{"compound": "Na3Hg2", "space_group": "P4/mbm, tetragonal", "method": "PBE", "average volume per atom [Å3/atom]": 29.4, "experiment": "Na3Hg2 (P42/mnm): volume 28.31 Å³/atom (diffraction)"}
{"compound": "CaPbHf2O6", "space_group": "Amm2, orthorhombic", "system": "at 5 GPa", "method": "r²SCAN", "average volume per atom [Å3/atom]": 13.1}
{"compound": "In2Ga4P5As", "space_group": "Cm, monoclinic", "system": "uniaxial strain ε = -3.6% along [100]", "method": "PBEsol", "average volume per atom [Å3/atom]": 21.8}
{"compound": "SbTe", "space_group": "P63/mmc, hexagonal", "system": "from an initial WZ structure", "method": "PET-OMAD-S (machine-learned potential)", "average volume per atom [Å3/atom]": 37.7}
{"compound": "Rb2PdF6", "space_group": "Fm-3m, cubic", "method": "SevenNet-0+D3(BJ) (machine-learned potential)", "average volume per atom [Å3/atom]": 17.6, "experiment": "volume 17.48 Å³/atom (diffraction)"}
{"compound": "Mn2Fe3", "space_group": "Fmmm, orthorhombic", "method": "MACE-MPA-0 (machine-learned potential)", "average volume per atom [Å3/atom]": 11.2}
{"compound": "ordered Zr0.5Ti0.5N", "space_group": "R-3m, rhombohedral", "system": "(0001) in-plane biaxial strain of -0.8%", "method": "PBE", "average volume per atom [Å3/atom]": 10.8}
{"compound": "Cs2Sn2Cl3Br3", "space_group": "Pmm2, orthorhombic", "system": "(001) in-plane biaxial strain of -2.4%", "method": "PET-OMAD-S (machine-learned potential)", "average volume per atom [Å3/atom]": 34.9}
{"compound": "HfZrSnTe6", "space_group": "P3m1, trigonal", "method": "PBE+D3(BJ)", "average volume per atom [Å3/atom]": 29.6}
{"compound": "cubic double perovskite barium iron molybdate", "system": "at 1.5 GPa", "method": "PBE", "average volume per atom [Å3/atom]": 13.3, "experiment": "Ba2FeMoO6 (Fm-3m) at ambient pressure: volume 13.13 Å³/atom (diffraction)"}
{"compound": "Hf2ZrSnS8", "space_group": "I-42m, tetragonal", "method": "PBEsol", "average volume per atom [Å3/atom]": 20.2}
{"compound": "Fe2BSb", "space_group": "P21", "system": "+0.75% biaxial strain in the (001) plane", "method": "MACE-MPA-0 (machine-learned potential)", "average volume per atom [Å3/atom]": 14.0}